monoclinic VPd₆CuAu (Cm, monoclinic) was studied in GGA-PBEsol, where its computed energy gap equals 0.00 eV.

The (1 0 1) face of tetragonal Ta₅W₄Zn (P4/mmm, tetragonal) (9.5 Å film) was studied in r²SCAN, where its computed energy gap equals 0.00 eV.

The (1 0 0) face of orthorhombic Zn₂TaN₃ (Cmc2₁, orthorhombic) (4.9 Å film) was studied in HISS, where its computed energy gap equals 3.67 eV. In the lab, Zn2TaN3 (alloy, P63mc) shows a band gap of 2.4 eV (film, UV-Vis absorption).

Within LDA, a freestanding sheet of monoclinic VSn₃S₃Se₅ (Pm, monoclinic) (1 layer) is found to have a computed energy gap of 0.00 eV.

Within EV93, a freestanding sheet of monoclinic PtTeSe₄ (C2/m, monoclinic) (2 layers) is found to have a computed energy gap of 0.30 eV.

The (010) surface of ZnTe (Pmmn) (6.6 Å film) was studied in HSEsol, where its computed energy gap equals 2.36 eV. Measurements on bulk ZnTe (F-43m) find a band gap of 2.2 eV (approximate).

The (0 1 0) face of monoclinic SrWO₄ (P2/c, monoclinic) (5.8 Å film) was studied in HISS, where its computed energy gap equals 7.08 eV.

The (101̄0) face of hexagonal Y₃PdZn₃Si₂ (P6̄2m, hexagonal) (17.6 Å film) was studied in HSE, where its computed energy gap equals 0.00 eV.

Within r²SCAN, the (001) surface of LiRuO3 (Pnma) (10.0 Å film) is found to have a computed energy gap of 0.00 eV.

A freestanding sheet of rhombohedral Ti₂SbTe₂ (R3̄m, rhombohedral) (1 layer) was studied in HSEsol, where its computed energy gap equals 0.00 eV.

Within HSE, the (1 1 0) face of tetragonal LaNi₂GeSb (P4/nmm, tetragonal) (8.6 Å film) is found to have a computed energy gap of 0.00 eV.

monoclinic AgGaSeS (Pc, monoclinic) was studied in HSE, where its computed energy gap equals 1.94 eV. As measured, AgGaSeS (alloy, I-42d) has a band gap of 2.33 eV (nanostructure, UV-vis absorption edge extrapolation).

Within vdW-DF-C09, monoclinic TiAlMo₁₂ (P2/m, monoclinic) is found to have a computed energy gap of 0.00 eV.

orthorhombic VTe₅ (Cmcm, orthorhombic) was studied in HSE06+D3(BJ), where its computed energy gap equals 0.00 eV.

Within HSE, tetragonal La₂AsSe (I4₁/amd, tetragonal) is found to have a computed energy gap of 0.00 eV.

The (0 0 1) face of monoclinic Co₂PtNi₈ (C2/m, monoclinic) (5.4 Å film) was studied in r²SCAN, where its computed energy gap equals 0.00 eV.